Simulation summary

When Cl6Cu2Re (R-3, no. 148) is calculated with r²SCAN+rVV10, the calculated band gap is 0.98 eV.
When Ta3CN (P3m1) is calculated with r²SCAN+rVV10, the magnetic moment is 0.00 μB/atom.
We ran DFT-r2SCAN on Fe6GaZn (P-6m2, no. 187) and found that its magnetic moment is 1.88 μB/atom.
We ran DFT-HSE06 on Cs2Zn3SnAs4 (Ibam) and found that its calculated band gap is 0.53 eV.
When cubic BaFeO3 (Pm-3m) is calculated with DFT-r2SCAN, the density is 6.55 g/cm³, the energy above competing phases is 68 meV/atom, the cohesive energy is 5.24 eV/atom and the states at Fermi level is 0.11 per eV per atom. Experiment gives BaFeO3 (perovskite type) a density of 6.303 g/cm³ (X-ray cell volume).
When La2CI2 (P2/m) is calculated with r²SCAN+rVV10, the density is 5.34 g/cm³ and the cohesive energy is 4.97 eV/atom.
We ran r²SCAN+rVV10 on F2GdH2N (P2_1/m, no. 11) and found that its calculated least direct gap is 3.94 eV.
When Tl2InBr3 (Cmcm) (gap: HSE06, wavelength: 490, thickness: 500) is calculated with r²SCAN+rVV10 with independent particles and HSE06's gap, the spread of the onset of absorption between polarisations is 0.28 eV, the absorption coefficient at 490 nm is 2.40 per μm, the limiting solar efficiency of a film 500 nm thick is 14.5 % and the electronic permittivity by independent particles is 5.95.
We ran DFT-r2SCAN on AlBP2O8 (C2) and found that its bulk modulus is 33 GPa.
When La2O6RuV (P2_1/c, no. 14) is calculated with DFT-r2SCAN, the volume is 12.2 Å³/atom.
When Ga6Pd7U4 (Im-3m, no. 229) is calculated with DFT-PBE, the volume is 18.9 Å³/atom.
When Ag5Au3Hg4P8 (P2/m, no. 10) is calculated with r²SCAN+rVV10, the density is 8.58 g/cm³, the energy above competing phases is 14 meV/atom and the cohesive energy is 3.00 eV/atom.
We ran DFT-HSE06 on Br6NbRb2V (P-3m1, no. 164) and found that its calculated band gap is 2.75 eV.
When Ba2PdO3 (Immm) is calculated with DFT-PBE, the formation energy is -1.97 eV/atom.
We ran GW (G₀W₀@r²SCAN) on Ca2Pb (Fm-3m, no. 225) (start: r²SCAN) and found that its calculated band gap is 1.27 eV. Measurements on Ca2Pb (Pnma) find a band gap of 0.46 eV (temperature dependence of resistivity).
When F5HgRb3 (P4/mmm, no. 123) is calculated with DFT-r2SCAN, the formation energy is -2.46 eV/atom.
When C2Na2 (Pa-3, no. 205) is calculated with DFT-r2SCAN, the density is 1.63 g/cm³, the energy above competing phases is 128 meV/atom and the cohesive energy is 4.22 eV/atom. In experiments on C2Na2 (I41/acd), the density is 1.58 g/cm³ (288 K).
When KLiS2O7 (C2) is calculated with DFT-r2SCAN, the formation energy is -1.77 eV/atom.
We ran r²SCAN+rVV10 on Br2NV (C2/m, no. 12) and found that its density is 4.11 g/cm³.
We ran rev-vdW-DF2 on ordered Br0.5Cl3.5O (P1, no. 1) and found that its formation energy is -0.01 eV/atom.
We ran DFT-PBE on HPSrZn (P4/nmm, no. 129) and found that its volume is 18.1 Å³/atom.
We ran r²SCAN+rVV10 on AgNO2 (Imm2) and found that its formation energy is -0.18 eV/atom. Experiment gives it a formation enthalpy of -44.4 kJ/mol (298.15 K).
When C5H4OS2Br2 (C2/c, no. 15) is calculated with r²SCAN+D4, the calculated band gap is 2.75 eV.
We ran r²SCAN+rVV10 on AuLu2Se4Tl (R-3m, no. 166) and found that its density is 8.77 g/cm³ and its energy above competing phases is 140 meV/atom.